Relaxed structures from a DFT study of interstitial Mn in NbO2 (I41/a)

They can include metastable forms and reference structures, such as a clean host or a free molecule. Learned potentials proposed many of the starting structures, and made any amorphous part.

A periodic cell (MnNb32O64, charge +7, net moment 2 μB), relaxed in HSE06 with forces of up to 0.12 eV/Å left:
97
Lattice="-6.8629 -6.8629 -2.9952 -6.8629 6.8629 -2.9952 0 0 -11.981" pbc="T T T"
O -11.979 0.143 -16.435
O -10.106 1.733 -14.956
O -7.053 1.713 -14.964
O -10.633 -1.808 -14.882
Nb -8.664 -1.721 -14.835
Nb -8.572 1.84 -13.704
Nb -5.081 -1.629 -13.643
Nb -5.139 4.998 -13.638
Nb -12.036 -1.628 -13.47
O -5.161 -3.627 -13.436
O -8.534 -3.257 -13.414
O -8.756 -0.196 -13.393
O -5.132 0.326 -13.449
O -11.893 0.377 -13.38
O -5.132 3.031 -13.421
O -8.577 3.779 -13.414
Nb -5.286 -5.17 -12.181
Nb -1.868 -1.719 -12.164
Nb -8.332 -1.746 -12.123
Nb -8.494 5.23 -12.054
O -10.593 -1.873 -12.008
O -6.497 -1.627 -11.984
Mn -10.527 0.02 -11.958
O -7.219 1.703 -12.029
O -3.202 1.687 -12.003
O -10.077 1.882 -11.98
O -6.497 5.126 -11.95
O -7.2 -5.227 -11.933
O -3.746 -1.677 -11.924
Nb -5.32 1.695 -11.917
O -5.203 -3.688 -10.688
O -8.877 -0.227 -10.653
Nb -1.674 1.673 -10.693
O -8.608 -3.119 -10.5
O -1.644 -0.337 -10.469
O -5.135 0.383 -10.476
O -11.968 0.485 -10.468
O -5.166 2.981 -10.478
O -8.536 3.819 -10.452
Nb -8.596 -4.992 -10.381
Nb -5.132 -1.739 -10.281
Nb -8.595 1.749 -10.316
O -6.786 -1.604 -9.126
O -7.071 -5.111 -9.009
Nb -5.205 -4.569 -8.988
O -10.669 -1.69 -9.025
O -3.071 1.641 -9.022
O -7.078 1.692 -9.036
O -10.102 1.81 -9.008
O -6.381 5.145 -8.965
O -3.571 -1.664 -8.927
Nb -4.981 1.703 -8.851
Nb -8.669 -1.673 -8.816
Nb -5.21 -1.751 -7.706
Nb -8.585 1.8 -7.674
O -8.615 -3.228 -7.506
O -1.642 -0.445 -7.453
O -12.007 0.279 -7.482
O -5.193 0.319 -7.538
O -5.13 3.046 -7.504
O -8.517 3.813 -7.549
O -8.65 -0.167 -7.433
Nb -5.18 5.103 -7.408
O -5.238 -3.706 -7.271
Nb -8.439 -1.707 -6.154
O -7.223 -5.159 -6.051
O -3.252 1.621 -6.082
O -6.551 -1.694 -5.97
O -3.788 -1.727 -6.032
Nb -1.95 -1.723 -5.975
O -9.963 1.75 -6.026
O -7.206 1.696 -6.022
O -6.546 5.157 -5.966
Nb -5.334 -5.281 -5.89
O -10.499 -1.747 -5.942
Nb -5.312 1.648 -5.803
Nb -11.861 1.694 -5.808
Nb -8.501 5.148 -5.795
Nb -1.765 1.643 -4.681
O -1.68 -0.362 -4.578
O -5.135 3.194 -4.561
O -5.156 -3.808 -4.527
O -8.573 -3.07 -4.491
O -8.592 -0.357 -4.454
O -5.139 0.148 -4.506
O -8.565 3.622 -4.534
Nb -8.596 1.571 -4.366
Nb -8.577 -4.992 -4.342
Nb -5.187 -1.854 -4.329
Nb -5.161 5.129 -4.274
O -7.023 -5.169 -3.093
O -3.611 -1.742 -3.106
Nb -4.999 1.673 -3.139
O -6.66 -1.722 -2.961
O -3.095 1.71 -3.019
O -6.664 5.101 -2.927
O -1.698 -0.201 -1.529

A periodic cell (MnNb32O64, charge +5), relaxed in HSE06 with forces of up to 0.17 eV/Å left:
97
Lattice="-6.8629 -6.8629 -2.9952 -6.8629 6.8629 -2.9952 0 0 -11.981" pbc="T T T"
O -11.994 0.18 -16.491
Nb -8.768 -1.713 -15.119
O -7.054 -5.11 -14.981
O -7.045 1.762 -14.968
O -10.652 -1.725 -14.947
O -10.105 1.62 -14.936
Nb -5.136 -1.526 -13.709
Nb -5.05 4.987 -13.749
Nb -8.592 1.769 -13.637
O -5.152 0.402 -13.452
O -5.128 -3.604 -13.418
O -8.584 -3.067 -13.441
O -8.573 -0.348 -13.443
O -12.169 0.27 -13.43
O -8.717 3.746 -13.431
O -5.086 3.025 -13.306
Nb -5.3 -5.171 -12.168
Nb -1.743 -1.702 -12.182
O -6.426 5.109 -12.207
Nb -8.4 -1.732 -12.116
O -10.043 1.635 -12.085
O -10.707 -1.679 -11.968
O -6.516 -1.724 -11.969
O -3.76 -1.655 -12
O -7.236 1.683 -12.003
O -7.209 -5.076 -11.94
O -3.24 1.714 -11.927
Nb -5.332 1.676 -11.774
Nb -8.317 5.228 -11.819
O -8.842 3.588 -10.737
Nb -1.709 1.592 -10.6
O -4.982 -3.836 -10.545
O -8.595 -2.971 -10.516
Nb -5.003 -1.809 -10.473
Nb -11.804 -1.637 -10.453
O -8.596 -0.366 -10.518
O -1.656 -0.295 -10.506
O -5.171 0.284 -10.494
O -5.258 3.13 -10.511
Nb -5.453 5.257 -10.495
O -12.002 0.356 -10.395
Nb -8.655 -5.053 -10.323
Nb -8.643 1.6 -10.303
Mn -3.571 -3.317 -9.29
Nb -8.442 5.122 -9.246
O -7.125 -5.001 -9.052
O -7.092 1.724 -9.075
O -6.441 -1.77 -9.048
O -10.559 -1.705 -8.982
O -3.644 -1.448 -9.007
O -10.145 1.658 -8.96
O -3.113 1.78 -9.021
Nb -8.479 -1.728 -8.863
Nb -5.172 -5.046 -8.801
Nb -5.037 1.69 -8.833
O -6.495 5.154 -8.775
O -8.497 -3.084 -7.594
O -8.461 -0.341 -7.605
Nb -8.598 1.855 -7.643
O -8.543 3.744 -7.56
Nb -4.974 -1.95 -7.494
O -1.671 -0.105 -7.492
O -5.151 0.139 -7.531
O -5.159 3.209 -7.472
O -12.074 0.242 -7.38
O -5.434 -3.923 -7.201
Nb -5.333 1.643 -6.231
O -6.465 -1.767 -6.063
O -3.702 -1.799 -6.085
O -10.335 -1.722 -6.129
O -7.272 -5.256 -5.966
O -9.945 1.69 -6.037
O -7.235 1.686 -6.001
O -6.499 5.174 -5.996
O -3.266 1.745 -5.947
Nb -8.412 5.145 -5.924
Nb -8.42 -1.714 -5.824
Nb -11.85 1.727 -5.776
Nb -5.372 -5.202 -5.658
O -5.177 3.041 -4.696
O -1.7 -0.338 -4.614
Nb -1.754 1.547 -4.628
O -8.638 3.655 -4.627
O -5.185 -3.752 -4.466
O -8.557 -3.212 -4.539
O -8.532 -0.222 -4.54
O -5.143 0.349 -4.498
Nb -5.146 -1.531 -4.384
Nb -8.588 1.725 -4.306
Nb -5.11 4.993 -4.289
O -3.638 -1.694 -3.059
O -6.655 -1.691 -3.011
O -3.129 1.778 -3.039
Nb -5.015 2.062 -3.019
O -6.71 5.042 -2.959
O -1.783 -0.228 -1.615
Nb -1.738 1.705 -1.261

A periodic cell (MnNb32O64, charge +5), relaxed in HSE06 with forces of up to 0.15 eV/Å left:
97
Lattice="-6.8629 -6.8629 -2.9952 -6.8629 6.8629 -2.9952 0 0 -11.981" pbc="T T T"
O -11.996 0.202 -16.504
Nb -8.785 -1.699 -15.094
O -7.035 -5.088 -14.986
O -10.655 -1.729 -14.961
O -7.029 1.76 -14.969
O -10.1 1.637 -14.916
Nb -5.061 5.009 -13.752
Nb -5.123 -1.555 -13.716
Nb -8.555 1.745 -13.646
O -8.581 -3.067 -13.45
O -12.151 0.217 -13.509
O -5.101 -3.587 -13.425
O -8.588 -0.347 -13.423
O -5.124 0.41 -13.44
O -8.692 3.697 -13.424
O -5.096 3.044 -13.315
Nb -5.281 -5.158 -12.162
Nb -1.785 -1.71 -12.169
O -6.438 5.098 -12.212
Nb -8.397 -1.758 -12.099
O -10.739 -1.69 -11.973
O -6.533 -1.708 -11.994
O -3.748 -1.658 -11.969
O -9.995 1.568 -12.02
O -7.206 1.673 -11.985
O -7.194 -5.056 -11.933
Nb -12.091 1.522 -11.939
O -3.218 1.726 -11.926
Nb -5.307 1.625 -11.837
Nb -8.33 5.216 -11.81
O -8.837 3.553 -10.691
Nb -1.681 1.585 -10.6
O -8.632 -2.988 -10.52
Nb -11.823 -1.669 -10.456
O -8.59 -0.397 -10.497
O -1.648 -0.291 -10.484
O -5.161 0.304 -10.472
O -5.236 3.129 -10.531
Nb -5.497 5.129 -10.499
O -4.992 -3.841 -10.442
Nb -5.078 -1.766 -10.426
O -12.062 0.303 -10.407
Nb -8.671 -5.048 -10.328
Nb -8.608 1.553 -10.283
Nb -8.517 5.136 -9.239
O -7.068 1.728 -9.063
O -7.142 -5.026 -9.033
Mn -3.565 -3.452 -9.046
O -6.556 -1.798 -9.049
O -10.591 -1.697 -8.986
O -3.583 -1.556 -9.005
O -10.11 1.625 -8.965
O -3.103 1.792 -9.037
Nb -8.536 -1.722 -8.833
Nb -5.021 1.728 -8.844
O -6.53 5.164 -8.795
O -8.539 -3.096 -7.577
O -8.47 -0.336 -7.586
O -5.165 0.183 -7.554
Nb -8.577 1.859 -7.63
O -8.553 3.747 -7.567
Nb -5.077 -1.827 -7.535
O -1.668 -0.095 -7.517
O -12.066 0.312 -7.455
O -5.202 3.226 -7.483
O -5.146 -3.956 -7.407
Nb -5.326 1.676 -6.226
O -10.352 -1.688 -6.135
O -3.726 -1.725 -6.069
O -7.23 -5.142 -6.015
O -6.489 -1.77 -6.024
O -9.938 1.7 -6.034
O -7.23 1.687 -5.988
O -6.514 5.169 -6.003
O -3.286 1.76 -5.933
Nb -8.417 5.149 -5.913
Nb -8.442 -1.717 -5.807
Nb -11.842 1.744 -5.786
Nb -5.329 -5.113 -5.734
O -5.182 3.084 -4.698
O -1.704 -0.315 -4.59
Nb -1.767 1.569 -4.622
O -8.613 3.653 -4.621
O -5.157 -3.73 -4.485
O -8.574 -3.203 -4.513
O -8.531 -0.215 -4.538
O -5.142 0.39 -4.489
Nb -5.131 -1.493 -4.386
Nb -8.586 1.723 -4.304
Nb -5.138 5.043 -4.298
O -3.621 -1.689 -3.075
O -6.642 -1.678 -3.017
O -3.126 1.787 -3.018
Nb -5.006 2.091 -3.036
O -6.72 5.073 -2.957
O -1.736 -0.212 -1.621
Nb -1.716 1.709 -1.26

A periodic cell (MnNb32O64, charge +4, net moment 1 μB), relaxed in HSE06 with forces of up to 0.12 eV/Å left:
97
Lattice="-6.8629 -6.8629 -2.9952 -6.8629 6.8629 -2.9952 0 0 -11.981" pbc="T T T"
Nb -11.898 -1.463 -16.686
O -12.06 0.45 -16.268
Nb -8.657 -1.345 -14.997
O -10.205 1.736 -15.01
O -7.047 -5.162 -14.947
O -10.558 -1.595 -14.926
O -7.007 1.896 -14.794
O -6.703 5.005 -14.791
Nb -8.675 1.517 -13.677
Nb -8.561 -5.027 -13.629
Nb -5.118 -1.879 -13.611
O -12.083 0.262 -13.503
O -4.917 3.241 -13.536
O -8.756 3.697 -13.518
O -5.167 -3.759 -13.439
O -8.599 -3.046 -13.417
O -5.171 0.319 -13.439
Mn -6.838 3.438 -13.338
O -8.61 -0.406 -13.243
Nb -1.894 -1.677 -12.156
Nb -5.235 1.79 -12.2
Nb -8.489 5.112 -12.164
O -7.232 -5.089 -11.97
O -10.612 -1.76 -11.953
O -6.556 -1.755 -11.961
O -9.972 1.697 -11.974
O -3.176 1.738 -11.974
O -7.239 1.906 -12.038
O -6.459 4.965 -12.022
O -3.777 -1.66 -11.932
Nb -11.877 1.716 -11.88
Nb -8.409 -1.848 -11.837
Nb -5.293 -5.073 -11.7
O -5.209 0.408 -10.687
O -8.65 -3.203 -10.474
O -8.599 -0.294 -10.541
O -12.059 0.223 -10.482
O -5.1 3.051 -10.521
O -8.558 3.801 -10.459
O -5.188 -3.644 -10.407
O -1.654 -0.298 -10.424
Nb -5.116 4.979 -10.368
Nb -5.153 -1.55 -10.253
Nb -8.59 1.674 -10.334
O -6.769 -1.669 -9.063
O -7.097 -5.17 -9.037
O -10.672 -1.702 -8.999
Nb -5.029 1.364 -8.976
O -3.132 1.629 -9
O -7.057 1.714 -9.008
O -10.089 1.795 -8.99
O -6.536 5.115 -9.004
Nb -8.718 -1.728 -8.862
O -3.57 -1.682 -8.941
Nb -5.18 -1.56 -7.711
O -11.999 0.39 -7.687
Nb -8.582 1.767 -7.647
O -5.179 -3.616 -7.538
O -8.594 -3.276 -7.524
O -1.665 -0.413 -7.476
O -8.553 -0.197 -7.485
O -5.154 3.026 -7.503
O -8.553 3.791 -7.542
Nb -5.174 4.914 -7.505
O -5.162 0.382 -7.29
Nb -1.746 1.6 -7.329
Nb -12.005 -1.559 -7.24
Nb -5.312 -5.122 -6.245
Nb -8.41 -1.75 -6.224
O -7.21 -5.105 -6.003
Nb -1.899 -1.775 -5.985
O -10.371 -1.658 -5.996
O -6.505 -1.744 -5.972
O -3.757 -1.73 -5.997
Nb -11.873 1.389 -6
O -9.989 1.673 -5.97
O -3.248 1.679 -6.017
O -7.216 1.764 -5.984
O -6.536 5.112 -5.981
Nb -8.472 5.167 -5.775
Nb -5.327 1.738 -5.728
O -8.521 -0.338 -4.684
Nb -1.727 1.597 -4.666
O -1.689 -0.391 -4.55
O -5.162 -3.821 -4.475
O -5.185 0.197 -4.473
O -8.583 3.652 -4.474
O -8.539 -2.994 -4.449
O -5.108 3.263 -4.442
Nb -8.542 -4.903 -4.328
Nb -5.175 -1.921 -4.328
Nb -8.588 1.605 -4.257
Nb -4.955 1.714 -3.13
O -3.627 -1.732 -3.047
O -3.042 1.686 -2.966
O -6.657 -1.673 -2.935
O -1.641 -0.172 -1.502

A periodic cell (MnNb32O64, charge +4, net moment 1 μB), relaxed in HSE06 with forces of up to 0.31 eV/Å left:
97
Lattice="-6.8629 -6.8629 -2.9952 -6.8629 6.8629 -2.9952 0 0 -11.981" pbc="T T T"
Nb -11.878 -1.436 -16.699
O -12.057 0.458 -16.273
Nb -8.653 -1.345 -15.007
O -10.213 1.737 -15.014
O -7.033 -5.152 -14.944
O -10.553 -1.6 -14.939
O -7.016 1.867 -14.807
O -6.694 5.066 -14.82
Nb -8.691 1.494 -13.682
Nb -8.554 -5.011 -13.631
Nb -5.115 -1.908 -13.607
O -12.078 0.262 -13.497
O -5.148 0.281 -13.458
O -4.986 3.251 -13.541
O -8.703 3.698 -13.522
O -5.167 -3.777 -13.444
O -8.604 -3.034 -13.417
Mn -6.847 3.46 -13.328
O -8.62 -0.413 -13.249
Nb -1.901 -1.67 -12.158
Nb -5.188 1.693 -12.183
Nb -8.517 5.203 -12.131
O -7.238 -5.09 -11.964
O -10.619 -1.759 -11.955
O -6.565 -1.761 -11.965
O -9.973 1.702 -11.983
O -3.16 1.749 -11.984
O -7.251 1.866 -12.043
O -6.434 5.015 -12.028
O -3.779 -1.673 -11.929
Nb -11.88 1.711 -11.884
Nb -8.417 -1.844 -11.832
Nb -5.299 -5.089 -11.69
O -5.199 0.374 -10.67
O -8.66 -3.193 -10.471
O -8.606 -0.291 -10.538
O -12.061 0.22 -10.484
O -5.102 3.034 -10.526
O -8.551 3.823 -10.456
O -5.197 -3.651 -10.406
O -1.671 -0.261 -10.442
Nb -8.582 1.681 -10.352
Nb -5.122 4.943 -10.39
Nb -5.167 -1.577 -10.247
O -6.78 -1.679 -9.059
O -7.102 -5.165 -9.03
O -10.679 -1.705 -9.004
Nb -5.032 1.36 -8.958
O -3.135 1.632 -9.002
O -7.05 1.714 -9.021
O -10.081 1.8 -8.999
O -6.535 5.111 -9.009
Nb -8.726 -1.724 -8.859
O -3.603 -1.69 -8.937
Nb -5.194 -1.565 -7.689
O -11.994 0.392 -7.699
Nb -8.577 1.766 -7.656
O -5.185 -3.62 -7.54
O -8.598 -3.276 -7.521
O -8.551 -0.192 -7.487
O -5.157 3.025 -7.494
O -8.547 3.788 -7.528
Nb -5.174 4.914 -7.522
O -1.688 -0.387 -7.448
O -5.16 0.38 -7.276
Nb -1.756 1.617 -7.32
Nb -11.997 -1.551 -7.247
Nb -5.304 -5.122 -6.25
Nb -8.4 -1.749 -6.228
O -7.203 -5.103 -6.007
Nb -1.899 -1.785 -5.972
O -10.359 -1.658 -6.004
O -6.504 -1.747 -5.958
O -3.753 -1.737 -5.991
Nb -11.864 1.392 -6.011
O -9.981 1.678 -5.971
O -3.255 1.687 -6.006
O -7.217 1.762 -5.984
O -6.531 5.115 -5.981
Nb -8.464 5.172 -5.772
Nb -5.332 1.737 -5.722
O -8.514 -0.337 -4.693
Nb -1.729 1.599 -4.662
O -5.157 -3.824 -4.481
O -8.534 -2.992 -4.454
O -1.692 -0.389 -4.54
O -5.181 0.194 -4.466
O -8.57 3.656 -4.465
O -5.116 3.262 -4.434
Nb -8.524 -4.9 -4.333
Nb -5.168 -1.921 -4.324
Nb -8.59 1.602 -4.258
Nb -4.945 1.713 -3.127
O -3.624 -1.748 -3.041
O -3.042 1.698 -2.958
O -6.654 -1.681 -2.932
O -1.647 -0.164 -1.502

A periodic cell (MnNb32O64, charge +3), relaxed in HSE06 with forces of up to 0.12 eV/Å left:
97
Lattice="-6.8629 -6.8629 -2.9952 -6.8629 6.8629 -2.9952 0 0 -11.981" pbc="T T T"
Nb -11.904 -1.473 -16.685
O -12.063 0.441 -16.265
O -10.536 -1.602 -14.957
Nb -8.668 -1.335 -14.979
O -10.209 1.733 -15.005
O -7.047 -5.163 -14.945
O -7.006 1.906 -14.794
O -6.709 4.975 -14.782
Nb -8.668 1.516 -13.677
Nb -8.559 -4.97 -13.622
Nb -5.126 -1.878 -13.614
O -12.077 0.251 -13.498
O -4.915 3.238 -13.547
O -8.757 3.696 -13.518
O -5.166 -3.767 -13.438
O -8.571 -3.043 -13.419
O -5.172 0.339 -13.442
Mn -6.837 3.43 -13.348
O -8.57 -0.403 -13.244
Nb -1.898 -1.678 -12.152
Nb -5.239 1.813 -12.191
Nb -8.481 5.122 -12.175
O -7.228 -5.106 -11.965
O -10.496 -1.756 -11.97
O -6.548 -1.749 -11.984
O -9.969 1.686 -11.971
O -3.173 1.749 -11.972
O -7.242 1.929 -12.046
O -6.484 4.947 -12.032
O -3.782 -1.662 -11.934
Nb -11.873 1.711 -11.899
Nb -8.417 -1.811 -11.76
Nb -5.291 -5.075 -11.701
O -5.22 0.413 -10.692
O -8.617 -3.235 -10.456
O -8.573 -0.26 -10.526
O -12.057 0.221 -10.476
O -5.102 3.039 -10.51
O -8.582 3.788 -10.459
O -5.192 -3.644 -10.401
O -1.653 -0.301 -10.431
Nb -5.161 -1.543 -10.256
Nb -8.59 1.73 -10.322
Nb -5.119 4.99 -10.298
O -6.77 -1.663 -9.053
O -7.093 -5.19 -9.022
O -10.656 -1.695 -8.992
Nb -5.023 1.375 -8.983
O -3.126 1.625 -9
O -7.063 1.71 -8.994
O -10.095 1.778 -8.984
O -6.64 5.114 -9.005
Nb -8.747 -1.732 -8.885
O -3.572 -1.682 -8.944
Nb -5.178 -1.554 -7.717
O -12.007 0.39 -7.69
Nb -8.588 1.753 -7.64
Nb -5.156 4.924 -7.626
O -5.183 -3.626 -7.545
O -8.584 -3.27 -7.51
O -1.679 -0.416 -7.484
O -8.547 -0.21 -7.473
O -5.147 3.023 -7.506
O -8.59 3.774 -7.528
Nb -12.012 -1.563 -7.252
O -5.168 0.388 -7.295
Nb -1.741 1.577 -7.326
Nb -5.312 -5.125 -6.249
Nb -8.411 -1.757 -6.211
O -7.208 -5.112 -6.003
Nb -1.889 -1.779 -5.957
O -10.374 -1.656 -6.001
O -6.509 -1.747 -5.975
O -3.764 -1.726 -6.017
Nb -11.881 1.383 -5.997
O -9.995 1.659 -5.964
O -3.246 1.678 -6.012
O -7.223 1.768 -5.981
O -6.553 5.114 -5.988
Nb -8.44 5.163 -5.766
Nb -5.331 1.748 -5.742
O -8.513 -0.342 -4.681
Nb -1.729 1.6 -4.666
O -5.159 -3.83 -4.486
O -8.532 -2.998 -4.469
O -1.715 -0.385 -4.542
O -5.185 0.2 -4.481
O -8.6 3.646 -4.466
O -5.108 3.268 -4.447
Nb -8.543 -4.908 -4.322
Nb -5.161 -1.922 -4.327
Nb -8.592 1.602 -4.252
Nb -4.955 1.713 -3.143
O -6.644 -1.679 -2.959
O -3.63 -1.725 -3.04
O -3.045 1.692 -2.969
O -1.648 -0.167 -1.493

A periodic cell (MnNb32O64, charge +2, net moment 1 μB), relaxed in HSE06:
97
Lattice="-6.8629 -6.8629 -2.9952 -6.8629 6.8629 -2.9952 0 0 -11.981" pbc="T T T"
Nb -11.895 -1.394 -16.623
O -12.066 0.478 -16.495
O -7.131 -5.015 -14.964
O -10.576 -1.622 -14.964
Nb -8.658 -1.346 -15.004
O -10.214 1.65 -15.02
O -6.994 1.854 -14.821
O -6.604 4.986 -14.809
Nb -5.144 -1.815 -13.681
Nb -8.662 1.474 -13.691
O -8.722 3.616 -13.563
Nb -8.565 -4.958 -13.539
O -12.065 0.172 -13.513
O -5.125 0.331 -13.469
O -4.866 3.249 -13.522
O -8.597 -3.083 -13.417
Mn -6.789 3.376 -13.378
O -5.183 -3.773 -13.265
O -8.619 -0.446 -13.261
Nb -5.213 1.798 -12.193
Nb -8.483 5.075 -12.214
Nb -1.906 -1.697 -12.09
O -7.208 1.864 -12.074
O -6.458 4.928 -12.069
O -7.226 -5.138 -11.996
O -10.503 -1.809 -11.969
O -6.565 -1.743 -11.998
O -3.774 -1.688 -11.957
O -9.962 1.662 -11.997
O -3.067 1.725 -12.007
Nb -11.882 1.657 -11.889
Nb -5.289 -5.146 -11.701
Nb -8.426 -1.768 -11.698
O -5.193 0.375 -10.702
O -8.566 -0.258 -10.511
O -1.624 -0.309 -10.47
O -12.024 0.157 -10.472
O -5.092 2.996 -10.533
O -8.565 3.793 -10.513
O -5.182 -3.71 -10.435
O -8.606 -3.219 -10.434
Nb -5.169 -1.583 -10.271
Nb -8.595 1.882 -10.336
Nb -5.113 4.955 -10.304
O -7.023 -5.223 -9.041
O -10.691 -1.693 -8.98
O -6.755 -1.695 -9.031
O -3.564 -1.74 -8.991
Nb -5.053 1.329 -8.981
O -3.135 1.602 -9.033
O -10.085 1.735 -8.967
O -7.064 1.684 -9.022
O -6.645 5.122 -9.013
Nb -8.75 -1.714 -8.878
Nb -5.157 -1.594 -7.722
O -1.637 -0.417 -7.706
Nb -8.563 1.93 -7.637
Nb -5.166 4.883 -7.63
O -5.157 -3.682 -7.522
O -8.616 -3.249 -7.532
O -8.588 -0.191 -7.494
O -12.064 0.436 -7.465
O -5.18 2.984 -7.541
O -8.557 3.826 -7.521
Nb -12.026 -1.494 -7.329
O -5.208 0.348 -7.303
Nb -1.754 1.539 -7.275
Nb -8.393 -1.721 -6.262
Nb -5.259 -5.188 -6.238
O -7.192 -5.116 -6.011
O -6.53 -1.736 -5.987
O -10.484 -1.644 -6.013
O -3.705 -1.635 -6.007
Nb -1.844 -1.387 -5.991
O -3.345 1.705 -6.028
O -10.017 1.843 -5.967
O -7.226 1.753 -5.985
O -6.51 5.114 -5.985
Nb -5.296 1.749 -5.734
Nb -8.443 5.145 -5.729
O -5.142 -3.788 -4.695
O -8.607 -0.351 -4.716
Nb -1.725 1.551 -4.748
Nb -8.525 -4.915 -4.465
O -8.574 -3.023 -4.506
O -5.143 3.282 -4.458
O -5.202 0.224 -4.432
O -8.544 3.63 -4.428
Nb -5.128 -1.835 -4.27
O -1.647 -0.382 -4.316
Nb -8.591 1.587 -4.266
Nb -4.964 1.757 -3.123
Nb -5.017 -4.751 -2.993
O -6.731 -1.653 -2.973
O -3.539 -1.702 -3.012
O -3.024 1.693 -2.978
O -1.588 -0.19 -1.453

A periodic cell (MnNb32O64, charge +2, net moment 3 μB), relaxed in HSE06 with forces of up to 0.16 eV/Å left:
97
Lattice="-6.8629 -6.8629 -2.9952 -6.8629 6.8629 -2.9952 0 0 -11.981" pbc="T T T"
Nb -11.888 -1.378 -16.642
O -12.052 0.489 -16.496
O -7.115 -5.012 -14.959
O -10.586 -1.611 -14.961
Nb -8.676 -1.352 -15.02
O -10.217 1.662 -15.021
O -7.002 1.762 -14.874
Nb -5.153 -1.843 -13.686
Nb -8.669 1.437 -13.686
Nb -8.553 -4.934 -13.533
O -12.056 0.179 -13.501
O -5.084 0.267 -13.483
O -4.814 3.256 -13.517
O -8.718 3.672 -13.534
O -8.605 -3.068 -13.427
Mn -6.748 3.336 -13.398
O -5.19 -3.788 -13.265
O -8.631 -0.463 -13.265
Nb -5.115 1.679 -12.179
Nb -1.943 -1.677 -12.071
O -7.219 1.764 -12.06
O -6.508 5.023 -12.07
O -7.228 -5.137 -11.993
O -10.522 -1.813 -11.988
O -6.584 -1.75 -11.987
O -3.805 -1.692 -11.951
O -9.954 1.667 -12.007
O -3.03 1.718 -12.019
Nb -11.875 1.655 -11.89
Nb -5.283 -5.158 -11.696
Nb -8.45 -1.759 -11.691
O -5.188 0.336 -10.664
O -8.59 -0.278 -10.497
O -1.67 -0.257 -10.483
O -12.023 0.148 -10.478
O -5.105 2.988 -10.546
O -8.565 3.812 -10.516
O -5.174 -3.71 -10.43
O -8.619 -3.214 -10.433
Nb -8.564 1.908 -10.371
Nb -5.197 -1.61 -10.261
Nb -5.136 4.924 -10.331
Nb -1.702 -1.683 -9.202
O -7.019 -5.212 -9.036
O -10.703 -1.713 -9.002
O -6.769 -1.713 -9.02
Nb -5.047 1.329 -8.964
O -3.137 1.622 -9.03
O -10.062 1.734 -8.987
O -7.049 1.689 -9.041
O -6.661 5.128 -9.031
Nb -8.774 -1.717 -8.863
O -3.586 -1.71 -8.947
Nb -5.187 -1.601 -7.696
O -1.664 -0.383 -7.69
Nb -8.55 1.93 -7.656
Nb -5.182 4.883 -7.652
O -5.147 -3.683 -7.521
O -8.623 -3.253 -7.527
O -8.581 -0.18 -7.505
O -12.038 0.446 -7.475
O -5.187 2.982 -7.535
O -8.553 3.831 -7.522
Nb -12.024 -1.486 -7.337
O -5.22 0.356 -7.29
Nb -1.758 1.568 -7.262
Nb -8.399 -1.717 -6.268
Nb -5.229 -5.194 -6.241
O -7.172 -5.12 -6.017
O -6.531 -1.736 -5.98
O -10.47 -1.619 -6.026
O -3.714 -1.633 -6.009
Nb -1.853 -1.39 -5.975
O -3.346 1.718 -6.018
O -7.22 1.763 -5.98
O -10.004 1.854 -5.974
O -6.513 5.109 -5.984
Nb -5.3 1.751 -5.718
Nb -8.446 5.138 -5.723
O -5.132 -3.787 -4.704
O -8.6 -0.346 -4.726
Nb -1.717 1.55 -4.742
Nb -8.488 -4.912 -4.468
O -8.571 -3.024 -4.513
O -5.182 0.22 -4.434
O -5.149 3.274 -4.422
O -8.54 3.64 -4.402
Nb -5.134 -1.84 -4.267
O -1.648 -0.387 -4.307
Nb -8.589 1.584 -4.264
Nb -4.923 1.736 -3.104
Nb -5 -4.749 -2.998
O -6.738 -1.661 -2.969
O -3.541 -1.723 -3.011
O -2.998 1.681 -2.975
O -6.602 5.092 -2.886
O -1.601 -0.195 -1.464
